DFT results

| formula | space group | case | method | volume [Å³/atom] | expt. |
|---|---|---|---|---|---|
| strontium zincate | R3̄m, No. 166 | -1% (101̄0) biaxial strain | SevenNet-0 (machine-learned potential) | 19 | unstrained SrZnO2 (Pnma): volume = 13.90 Å³/atom (diffraction) |
| NaBiS2 | R-3m | - | PBEsol | 23 | - |